DFT results

| crystal | symmetry | system | theory | remark | result | experimental value |
|---|---|---|---|---|---|---|
| trigonal Pd₃AuSn₂ | #164 | uniaxially strained by -1% along [1-100] | GGA-PBEsol | - | volume 17.0 Å³ per atom | - |
| tetragonal ordered InP₀.₈As₀.₂ | #82 | - | PBE+D3 | - | hole mass (harmonic mean over directions) 0.075 m_e | - |
| TiHf2S6 | - | sheet | HSE06 | - | electron affinity 5.27 eV | - |
| cubic ordered BeSe₀.₇₅S₀.₂₅ | #215 | biaxial ε_∥ = -3%, (111) plane | GGA-PBE | without LO-TO splitting | highest zone-center phonon frequency 642 cm⁻¹ | - |
| monoclinic Al₂Zr₂O₇ | #12 | under 8 GPa | r²SCAN | - | mean electron effective mass 1.28 electron masses | - |
| orthorhombic FeCo₃ | #65 | biaxial ε_∥ = -1.2%, (001) plane | MACE-MPA-0 (machine-learned potential) | - | energy relative to the unstrained cell 3.176 meV/atom; mean in-plane stress, positive in tension -3.892 GPa | - |
| EuZnAlP2 | Cm | - | GGA-PBEsol | - | net magnetic moment 1.39 μB per atom | - |
| tetragonal SrPbZrTiO₆ | #99 | uniaxially strained by -3% along [001] | GGA-PBEsol | - | volume 13.0 Å³ per atom | - |
| GdMnInO4 | I4mm | - | PET-OMat-S (machine-learned potential) | without LO-TO splitting | highest zone-center phonon frequency 555 cm⁻¹ | - |
| cubic GeCO₄ | #216 | - | GGA-PBEsol | - | bulk modulus 156 GPa | - |
| monoclinic Ta₂Se₅ | #10 | - | GGA-PBE | - | volume 28.8 Å³ per atom | - |
| Ti₅Al₂C₃ MAX phase | - | biaxial ε_∥ = +3%, (0001) plane | r²SCAN | - | lattice constant a 3.159 Å; lattice constant c 47.87 Å; density 3.966 g/cm³; mean distance to the nearest neighbour 2.287 Å; shortest distance from Ti to its first shell of neighbours 2.103 Å; longest distance from Ti to its first shell of neighbours 2.231 Å | unstrained Ti5Al2C3 (R-3m): a = 3.064, c = 48.23 Å (powder, X-ray diffraction) |
| L12 Ni₃Fe | #221 | uniaxially strained by -0.5% along [001] | EAM (force field) | - | volume 10.4 Å³ per atom | unstrained Ni3Fe (Pm-3m): volume = 11.14 Å³/atom (diffraction) |
| TaNbP2 | Imm2 | - | GGA-PBE | - | bulk modulus 197 GPa | - |
| trigonal LaAlTe₃ | #156 | - | r2SCAN+D3(BJ) | - | lowest optical phonon at the zone centre (negative if imaginary) 32.13 cm⁻¹ | - |
| tetragonal SnCdS₂ | #123 | - | GGA-PBE | without LO-TO splitting | highest zone-center phonon frequency 184 cm⁻¹ | - |
| tetragonal PbSnO₂ | #99 | biaxial ε_∥ = +3.6%, (001) plane | HSE06@PBE | - | calculated smallest direct gap 2.389 eV | - |
| rutile-type BeF₂ | #136 | - | GGA-PBEsol | - | calculated smallest direct gap 8.901 eV | - |
| ZrSiC2 | P3m1 | - | GGA-PBEsol | - | hole mass (harmonic mean over directions) 0.734 m_e | - |
| tetragonal CrMn₂GaN | #123 | P4/mmm-type order, 33% pairs of dissimilar atoms | PW91 | - | density of states within about 0.4 eV of the Fermi level 0.921 states/eV per atom; spin polarisation near the Fermi level 2.81 %; largest spin moment on one atom 1.282 μB | - |
| Ag2PbO2 | C2/c | -1.5% biaxial strain in the (001) plane | r²SCAN | doubtful | hole mass (harmonic mean over directions) 1.036 m_e | - |
| trigonal YLuO₃ | #156 | P3m1-type order, 33% pairs of dissimilar atoms | HSEsol | - | calculated band gap 5.46 eV | - |
| pyrophanite (MnTiO₃) | #148 | - | WC | not the ground state | largest spin moment on one atom 4.389 μB | ordered moment = 4.55 μB (trigonal, for Mn, 4.2 K) |
| orthorhombic ZrTa₂Si₆ | #21 | biaxial ε_∥ = -0.8%, (010) plane | SevenNet-l3i5 (machine-learned potential) | - | energy relative to the unstrained cell 2.218 meV/atom; mean in-plane stress, positive in tension -2.937 GPa | - |